DFT results

crystal; space group; case; method; remark; result; experimental value
Rb3WO3F3; R3; [1-100], [11-20] shear strain component = +3%; PBEsol; without LO-TO splitting; highest-frequency Γ mode without LO–TO splitting 899 cm^-1; -
Ca2GaIO6; R3; -; BLYP; doubtful: it includes the strain energy of another functional's geometry; E_form -1.80 eV per atom; -
LuAuO2; P63/mmc; -; PBE0+SOC; -; volume per atom 15.8 Å3/atom; -
ordered Sr0.25Ca0.75Te0.5S0.5; Cmmm; +0.75% (001) biaxial strain; r²SCAN; -; "unit-cell parameter a 8.731 Å; lattice parameter b 12.53 Å; c 4.315 Å; volumetric mass density 3.710 g/cc; ⟨dNN⟩ 3.058 Å; shortest Sr–neighbor distance in the first coordination shell 3.116 Å"; -
ST12 Ge; -; -; PET-OMAD-S (machine-learned potential); -; volume per atom 20.2 Å3/atom; volume 20.45 Å³/atom (diffraction)
As; C2/m; -; LDA; -; volume per atom 20.5 Å3/atom; As (R-3m): volume 21.33 Å³/atom (78 K, diffraction)
FrCsAgTlCl6; F-43m; -; PET-MAD-S 1.6 (machine-learned potential); -; lowest optical phonon frequency at Γ (imaginary shown as negative) 40.87 cm^-1; -
HgSb2Se2Cl2; C2/m; biaxially strained by +2.4% in the (001) plane, cell otherwise fixed; optB88-vdW; -; theoretical band gap 0.42 eV; -